We ran PET-OMat-S (machine-learned potential) on TaHfC<sub>2</sub> (space group P4/mmm) (in the TaNbC<sub>2</sub> lattice) (remark: without LO-TO splitting) and found that its highest Γ-point phonon frequency is 654 1/cm. We ran MACE-MPA-0 (machine-learned potential) on PdAuIn<sub>4</sub>Sb<sub>4</sub> (space group C222) (remark: without LO-TO splitting) and found that its highest Γ-point phonon frequency is 124 1/cm. When a sheet of ordered W<sub>0.5</sub>Mo<sub>0.5</sub>Se<sub>2</sub> (uniaxial strain ε<sub>xx</sub> = +2.4%, x ∥ shortest lattice vector) is calculated with GFN1-xTB (tight binding) (remark: without LO-TO splitting), the highest Γ-point phonon frequency is 305 1/cm. We ran MACE-MPA-0 (machine-learned potential) on Cu3In2GaO6 (space group P-3m1) (remark: without LO-TO splitting) and found that its highest Γ-point phonon frequency is 649 1/cm. As measured, unstrained GeSe (gamma, hexagonal layered, P63mc) has a highest zone-centre phonon of 269 cm⁻¹ (Raman spectroscopy). We ran LDA on α-GeSe (space group Pnma) (biaxial ε<sub>∥</sub> = +2%, (100) plane) (remark: without LO-TO splitting) and found that its highest Γ-point phonon frequency is 222 1/cm. We ran r2SCAN on MoNiSi (space group F-43m) (remark: without LO-TO splitting) and found that its highest Γ-point phonon frequency is 292 1/cm. When BaPbF<sub>4</sub> (space group R-3m) (in the SrPbF<sub>4</sub> lattice) is calculated with SevenNet-l3i5 (machine-learned potential) (remark: without LO-TO splitting), the highest Γ-point phonon frequency is 328 1/cm. As measured, unstrained GaN (P63mc) has a highest zone-centre phonon of 692 cm⁻¹ (300 K, inelastic x-ray scattering). We ran PET-OMat-S (machine-learned potential) on wurtzite GaN (space group P6<sub>3</sub>mc) ([1-100] axis strained uniaxially by +1%) (remark: without LO-TO splitting) and found that its highest Γ-point phonon frequency is 667 1/cm. We ran PET-OMat-S (machine-learned potential) on NbSiC<sub>2</sub> (space group R3m) (remark: without LO-TO splitting) and found that its highest Γ-point phonon frequency is 703 1/cm. We ran PET-MAD-S 1.6 (machine-learned potential) on a sheet of TlGaS<sub>2</sub> (in-plane ε<sub>xx</sub> = ε<sub>yy</sub> = -1%) (remark: without LO-TO splitting) and found that its highest Γ-point phonon frequency is 323 1/cm. In experiments on unstrained InSb (zinc blende, F-43m), the highest zone-centre phonon is 180 cm⁻¹ (Raman spectroscopy). When wurtzite InSb (space group P6<sub>3</sub>mc) (biaxial ε<sub>∥</sub> = -0.5%, (11-20) plane) is calculated with MACE-MPA-0 (machine-learned potential) (remark: without LO-TO splitting), the highest Γ-point phonon frequency is 175 1/cm. In the lab, unstrained HfSiO4 (I41/amd) shows a highest zone-centre phonon of 1018 cm⁻¹ (Raman spectroscopy). We ran PBE on HfSiO<sub>4</sub> (space group P2<sub>1</sub>/m) (in the HfTiO<sub>4</sub> lattice) (remark: without LO-TO splitting) and found that its highest Γ-point phonon frequency is 922 1/cm. When GeS (space group R3m) is calculated with PBE (remark: without LO-TO splitting), the highest Γ-point phonon frequency is 208 1/cm. When hexagonal Laves phase TaCr<sub>2</sub> is calculated with r2SCAN (remark: without LO-TO splitting), the highest Γ-point phonon frequency is 393 1/cm. When As3Fe2AlO9 (space group Cmmm) is calculated with PET-OMat-S (machine-learned potential) (remark: doubtful: it relaxed to a cell whose proportions differ from the given one's by over 8%; without LO-TO splitting), the highest Γ-point phonon frequency is 895 1/cm. When rock-salt MgSe (space group Fm-3m) (+1.5% uniaxial strain along [110]) is calculated with PBE (remark: without LO-TO splitting), the highest Γ-point phonon frequency is 181 1/cm.